Simulation summary

BaZnO<sub>2</sub> (I-42d) was studied in r²SCAN, where its net moment equals 0.00 μB per atom.

LuNiAl4 (Cmcm) was studied in r²SCAN, where its root-mean-square Fermi velocity equals 6.27 10⁵ m/s and its ratio of the highest to the lowest plasma frequency equals 1.93.

MgRh2Al (Fm-3m) was studied in phonons alone in r²SCAN, at 300 K, where its mean free path of electrons at 300 K in r2SCAN equals 40.9 nm.

Ba<sub>3</sub>CaLa<sub>8</sub>Se<sub>16</sub> (P-4) was studied in r²SCAN+rVV10, where its volume equals 27.8 Å³ per atom.

NbRe2Si (Fm-3m) was studied in r²SCAN, where its density equals 13.92 g/cm³, its cohesive energy equals 6.76 eV/atom and its states at Fermi level equals 0.42 per eV per atom.

Ta<sub>2</sub>O<sub>3</sub>(C<sub>2</sub>O<sub>4</sub>)<sub>2</sub> (Cmmm) was studied in r²SCAN, where its electronic permittivity equals 3.22.

Within r²SCAN+rVV10, LiSrP (Pnma) is found to have a volume of 21.4 Å³ per atom.

Within r²SCAN, PbUO2F4 (P-3m1) is found to have a volume of 17.5 Å³ per atom.

Within GGA-PBEsol, YThP<sub>2</sub> (P4/mmm) is found to have a phonon-limited resistivity at 300 K along the best direction of 13.00 μΩ cm, a ratio of the highest to the lowest resistivity by direction of 1.07, a phonon-limited resistivity at 77 K by Ziman's formula of 1.71 μΩ cm, a rise of the phonon-limited resistivity with temperature at 300 K of 0.38 % per K, a Drude lifetime of the electrons at 300 K of 17.3 fs and a plasma energy in PBEsol of 4.61 eV.

Rb<sub>2</sub>Ni<sub>3</sub>S<sub>4</sub> (Fmmm) (temperature: 600, bands: hse06, doping: 21) was studied in Boltzmann transport at a constant relaxation time (r²SCAN's bands fitted to HSE06's, with spin-orbit coupling), where its Seebeck coefficient with 10²¹ electrons per cm³ at 600 K from the bands alone equals -133 μV/K, its conductivity mass with 10²¹ electrons per cm³ at 600 K equals 1.44 mₑ, its complexity factor with 10²¹ electrons per cm³ at 600 K equals 2.4, its peak power factor with electrons at 600 K for 10 fs equals 37.0 μW/(cm K²), its peak power factor with electrons at 600 K for 10 fs along the best axis equals 44.0 μW/(cm K²) and its ratio of the best axis's peak power factor with electrons at 600 K to the worst axis's at that doping equals 1.6.

Li<sub>8</sub>Pb<sub>3</sub> (R-3m) was studied in r²SCAN, where its energy of formation equals -0.40 eV per atom.

Within r²SCAN, NaBaNiSn (Cmcm) is found to have an energy of formation of -0.28 eV per atom.

wurtzite CuCl was studied in HSE, where its calculated least direct gap equals 2.46 eV. In experiments on CuCl (zincblende, F-43m), the band gap is 3.4 eV.

Li7TaO4F4 (I4/mmm) was studied in r²SCAN, where its electronic permittivity by r2SCAN equals 3.00.

CsNb(PO4)2 (C2/c) was studied in r²SCAN, where its volume equals 16.9 Å³ per atom. Experiment gives CsNb(PO4)2 (C2/m) a volume of 16.70 Å³/atom (diffraction).

Within HSE, CsYTe<sub>2</sub> (P6<sub>3</sub>/mmc) is found to have a calculated least direct gap of 2.79 eV.

Within r²SCAN, Sr<sub>2</sub>PdC<sub>3</sub> (P3m1) is found to have an energy of formation of -0.24 eV per atom.

Li<sub>2</sub>SnO<sub>3</sub> (C2/m) was studied in HSE, where its energy of formation equals -1.91 eV per atom.

Cs<sub>2</sub>AgGaCl<sub>6</sub> (Fm-3m) was studied in r²SCAN+rVV10, where its mean electron mass equals 0.30 electron masses.

Be(BF<sub>4</sub>)F (P2<sub>1</sub>) was studied in r²SCAN+rVV10, where its volume equals 10.8 Å³ per atom.

Within r²SCAN, averaged at 300 K, CaSi<sub>2</sub>H<sub>4</sub>I<sub>2</sub> (Fmm2) is found to have a mean hole mass of 0.53 mₑ.

Within r²SCAN+rVV10, K<sub>4</sub>SCl<sub>2</sub> (R-3m) is found to have a net moment of 0.00 μB per atom.

Within r²SCAN, SrAl<sub>7</sub>P (I4mm) is found to have a net moment of 0.00 μB per atom.

Within r²SCAN+rVV10, PdGe<sub>2</sub>Se<sub>2</sub>S<sub>2</sub> (P2/m) is found to have a volume of 23.2 Å³ per atom.